First-principles data

When Fr₂MnCl₆ (No. 225) is calculated with r2SCAN+U+rVV10, the largest spin moment within a sphere is 3.17 μB.

We ran r²SCAN on Ti₂AuGa (No. 123) and found that its largest spin moment within a sphere is 0.73 μB.

When CaHgF₅ (No. 15) is calculated with r²SCAN, the largest spin moment within a sphere is 0.33 μB and the best other order less best altermagnet is -8.4 meV per magnetic atom.

When YZrCo (P21/m) is calculated with r²SCAN, the largest spin moment within a sphere is 0.93 μB.

When RbPd₂F₅ (No. 74) is calculated with r²SCAN, the largest spin moment within a sphere is 1.36 μB, the mean spin splitting in the top 1 eV of filled states is 0.049 eV, the mean spin splitting in the bottom 1 eV of empty states is 0.084 eV and the best other order less best altermagnet is 1.6 meV per magnetic atom.

We ran r2SCAN+U on Sr₂BiFeO₅ (No. 36) and found that its largest spin moment within a sphere is 3.67 μB and its best other order less best altermagnet is -97 meV per magnetic atom.

When Li₂VO(P₂O₇) (No. 14) is calculated with r2SCAN+U, the largest spin moment within a sphere is 0.73 μB and the best other order less best altermagnet is -1.4 meV per magnetic atom.

We ran r2SCAN+U on RbAg₂FeF₈ (No. 2) and found that its largest spin moment within a sphere is 4.03 μB.

When KOsH2Br8 (P-1) is calculated with r2SCAN+rVV10, the largest spin moment within a sphere is 1.66 μB.

When V₄Ni₅ (No. 139) is calculated with r²SCAN, the largest spin moment within a sphere is 0.62 μB.

When hexagonal Mn₃Sn is calculated with r²SCAN, the largest spin moment within a sphere is 3.90 μB and the best other order less best altermagnet is -34 meV per magnetic atom. Experimentally, it has an ordered moment of 3 μB (hexagonal, AB-stacked breathing kagome, for Mn, neutron diffraction).

We ran r²SCAN on V₂Pd₉Cu (No. 123) and found that its largest spin moment within a sphere is 1.61 μB.

When Tl₂VF₅ (No. 15) is calculated with r2SCAN+U, the largest spin moment within a sphere is 1.52 μB, the mean spin splitting in the top 1 eV of filled states is 0.019 eV, the mean spin splitting in the bottom 1 eV of empty states is 0.027 eV and the best other order less best altermagnet is 0.0 meV per magnetic atom.

When Na₂Mn₂S₃ (No. 15) is calculated with r²SCAN, the largest spin moment within a sphere is 4.07 μB and the best other order less best altermagnet is -14 meV per magnetic atom.

We ran r²SCAN on Fe₅Si₃ (No. 140) and found that its largest spin moment within a sphere is 2.26 μB and its best other order less best altermagnet is -235 meV per magnetic atom. As measured, Fe5Si3 (D8_8 (Mn5Si3 type), P63/mcm) has an ordered moment of 1.55 μB (for Fe, 0 K, 6g site).

When 3R-tantalum(IV) sulfide is calculated with r2SCAN+rVV10, the largest spin moment within a sphere is 0.32 μB.

When BaZnIrO5 (C2/c) is calculated with r²SCAN, the largest spin moment within a sphere is 1.00 μB and the best other order less best altermagnet is -22 meV per magnetic atom.

When cobalt(II) sulfate (No. 31) is calculated with r2SCAN+U, the largest spin moment within a sphere is 2.63 μB and the best other order less best altermagnet is -3.2 meV per magnetic atom. As measured, CoSO4 (Pnma) has an ordered moment of 3.22 μB (for Co, 4.2 K, neutron diffraction).

We ran r2SCAN+U on K₂NpI₄Cl₂ (No. 12) and found that its largest spin moment within a sphere is 2.95 μB.

We ran r2SCAN+U on MgMnO3 (Pnma) and found that its largest spin moment within a sphere is 2.55 μB, its mean spin splitting in the top 1 eV of filled states is 0.035 eV, its mean spin splitting in the bottom 1 eV of empty states is 0.022 eV and its best other order less best altermagnet is 1.3 meV per magnetic atom. Experiment gives MgMnO3 (R-3) an ordered moment of 2.527 μB (for Mn, 3 K, powder neutron diffraction).

We ran r2SCAN+U on sodium cobalt carbonophosphate (No. 4) and found that its largest spin moment within a sphere is 2.61 μB and its best other order less best altermagnet is -2.3 meV per magnetic atom.

We ran r²SCAN on Rb₂RuF₆ (No. 164) and found that its largest spin moment within a sphere is 1.18 μB.

When Ba₂Mn₂O₅ (No. 55) is calculated with r2SCAN+U, the largest spin moment within a sphere is 3.23 μB and the best other order less best altermagnet is -100 meV per magnetic atom.

We ran r2SCAN+U on Fe3BO6 (Pnma) and found that its largest spin moment within a sphere is 3.89 μB, its mean spin splitting in the top 1 eV of filled states is 0.022 eV, its mean spin splitting in the bottom 1 eV of empty states is 0.006 eV and its best other order less best altermagnet is 7.6 meV per magnetic atom.